At the LDA level, a substitutional Sc impurity at the Zr site (Sc$_{\mathrm{Zr}}$) in trigonal HfSe$_{6}$SnZr in P3m1 (1 out of 4) (remark: doubtful) shows a net spin moment of the cell of 0.002 μB and a largest spin moment on one atom of 0.000 μB.
According to LDA, a substitutional Cl impurity at the Se site (Cl$_{\mathrm{Se}}$) in a sheet of MoSSe (dopant: Cl, 12.5%) has an electron affinity of 4.30 eV.
According to LAK, orthorhombic Ge$_{4}$Si$_{4}$TaTi$_{2}$Zr in C222 (remark: doubtful: it includes the strain energy of another functional's geometry) has a formation energy of -0.29 eV per atom.
According to PBEsol, the (010) face of monoclinic Al$_{2}$NiZnZr$_{2}$ in C2/m (5.7 Å slab) has a calculated band gap of 0.00 eV.
According to MACE-MPA-0 (machine-learned potential), tetragonal As$_{2}$CdHfO$_{8}$ in I$\bar{4}$m2 has a bulk modulus of 135 GPa.
At the PET-OMat-S (machine-learned potential) level, monoclinic C$_{3}$MoNbTa$_{2}$ in Pm shows a bulk modulus of 265 GPa.
At the r2SCAN level, the (110) surface of zinc-blende SiGe in F-43m (6.0 Å film, hydrogen-capped) (remark: doubtful: it includes the strain energy of another functional's geometry) shows a surface energy relative to the bulk and H2 molecules of 0.227 J/m².
At the PBEsol level, orthorhombic ordered Mg$_{0.75}$Zn$_{0.25}$Se$_{0.25}$S$_{0.75}$ in Amm2 shows a density of 3.678 g/cm³, a mean distance to the nearest neighbour of 2.561 Å, a lattice constant a of 3.696 Å, a lattice constant b of 7.388 Å, a lattice constant c of 10.36 Å and a mean distance from S to its 6 nearest neighbours of 2.594 Å.
According to PBE, orthorhombic copper gallium disulfide (CuGaS$_{2}$) in Pmn2$_{1}$ has a volume of 19.4 Å³ per atom. In experiments on CuGaS2 (I-42d), the volume is 18.75 Å³/atom (diffraction).
According to LDA, the (100) surface of RuCuAl4 in I422 (12.0 Å film) has a work function of 4.33 eV.
According to PBEsol, monoclinic ordered Sc$_{0.75}$In$_{0.25}$N in C2/m has a calculated widest gap near the Fermi level of 0.631 eV and a calculated gap between filled and empty levels of 0.631 eV.
At the r2SCAN level, monoclinic lanthanum yttrium oxide (LaYO$_{3}$) in P2/m shows a lattice constant a of 6.002 Å, a lattice constant b of 3.815 Å and a lattice constant c of 6.566 Å.
At the r2SCAN+D3(BJ)-ATM level, trigonal ordered Sc$_{0.5}$In$_{0.5}$N in P3m1 shows a bulk modulus of 145 GPa.
At the PBE level, the (110) face of tetragonal Cu$_{3}$Fe in P4/mmm (5.4 Å slab) shows a work function of 4.49 eV.
At the PBE level, the (001) face of B33 NiZr in Cmcm (10.2 Å slab) shows a surface energy of 1.85 J/m².
According to WC, hexagonal BaGa$_{5}$ in P6/mmm has a density of states within about 0.4 eV of the Fermi level of 0.446 states/eV per atom.